Compound  Space group  System  observed  Functional  Remark  Result
Mo₄Te₇S  Cm, #8  (001) plane strained biaxially by -3%  -  LDA  -  computed band gap 0.34 eV
cubic LuH₂  -  -  -  r²SCAN  -  bulk modulus K 97 GPa
K  Im3̄m, #229  -  bulk modulus 3.2 GPa (isothermal)  LDA  -  bulk modulus K 4 GPa
indium gold sulfide (InAuS₃)  C2/c, #15  (100) plane strained biaxially by +2.4%  -  r²SCAN  -  computed minimum direct energy gap 0.789 eV
InAlN2  P3m1  -  -  PET-OMAD-S (machine-learned potential)  -  bulk modulus K 159 GPa
iron niobium selenide (FeNbSe₄)  Cm, #8  +1% biaxial strain parallel to (100), zero out-of-plane strain  -  PBE+D3(BJ)  -  avg. NN distance r_NN 2.445 Å; shortest Fe nearest-neighbour distance 2.415 Å; maximum distance from Fe to its first-shell neighbors 2.436 Å
GeSi₃  R3m, #160  under 2 GPa  -  GFN1-xTB (tight binding)  -  lowest optical-branch frequency at the BZ center (negative for an imaginary mode) 75.05 cm⁻¹
BiTeCl  P6₃mc, #186  -  -  LDA  -  lowest optical-branch frequency at the BZ center (negative for an imaginary mode) 24.72 cm⁻¹
CsCl-type NiAl  -  -  C44 112 GPa (B2, single crystal, 298 K), Poisson's ratio 0.318 (ultrasonic pulse-echo)  LDA  -  C44 134.8 GPa; Poisson's ratio from the Hill-averaged bulk and shear moduli 0.298; longitudinal acoustic velocity (polycrystalline average) 6.849 km/s; isotropic aggregate V_S 3.673 km/s; Debye temperature derived from elastic moduli 543.3 K
GeSi₃C₆  R3m, #160  under 1 GPa  -  rev-vdW-DF2  doubtful  density of states N(E) averaged over approximately E_F ± 0.2 eV 0.174 states/eV per atom
CuPt-ordered Ga₂PAs  -  +1.5% biaxial strain parallel to (112̄0), zero out-of-plane strain  -  GGA-PBE  -  ΔE vs. the undeformed cell 5.173 meV per atom; ⟨σ_∥⟩ (tension positive) 2.423 GPa
lead cadmium sulfide (PbCd₂S₃)  Cc, #9  P1-type ordering  -  RPBE  -  formation energy from the elements -0.53 eV per atom
NbNCl  Pmn2₁, #31  -  -  r²SCAN  -  density of states N(E) averaged over approximately E_F ± 0.2 eV 0.346 states/eV per atom
tin antimonide (Sn₃Sb₄)  I4̄3d, #220  under 3 GPa  -  GGA-PBEsol  -  volume 25.9 Å³ per atom
AlB2-type NbB2  P6/mmm  -  -  r²SCAN  without LO-TO splitting  highest Γ-point phonon frequency 797 cm⁻¹
Cs4V2S5  Cm  -1.6% biaxial strain in the (010) plane  -  PET-OMat-S (machine-learned potential)  -  ΔE vs. the undeformed cell 1.402 meV per atom; ⟨σ_∥⟩ (tension positive) -0.289 GPa
GeCO₄  P2₁, #4  -  -  GGA-PBEsol  -  computed band gap 3.50 eV
trigonal Te  P3121  -  -  r2SCAN+D4  -  lowest optical-branch frequency at the BZ center (negative for an imaginary mode) 86.39 cm⁻¹
magnesium zinc oxide (Mg₃ZnO₄)  R3̄m, #166  uniaxially strained by -0.5% along [112̄0]  -  r²SCAN  -  ΔE vs. the undeformed cell 0.216 meV per atom; σ (uniaxial, tension positive) -1.491 GPa
InGa2Al3N6  P3m1  -  -  PBE+D3  -  computed band gap 1.30 eV
gallium yttrium nitride (GaYN₂)  P4̄m2, #115  -  -  HSE06@PBE  -  computed minimum direct energy gap 2.788 eV
HfGeN₂  P4/mmm, #123  -  -  rev-vdW-DF2  -  density of states N(E) averaged over approximately E_F ± 0.2 eV 0.357 states/eV per atom; mean Fermi speed 7.193 10⁵ m/s
Sm₃Mn₄Sn₄ intermetallic  Immm, #71  -  -  GGA-PBE  -  formation energy from the elements -0.29 eV per atom
NbW₅ intermetallic  Cmmm, #65  under 6 GPa  -  GGA-PBEsol  -  volume 15.6 Å³ per atom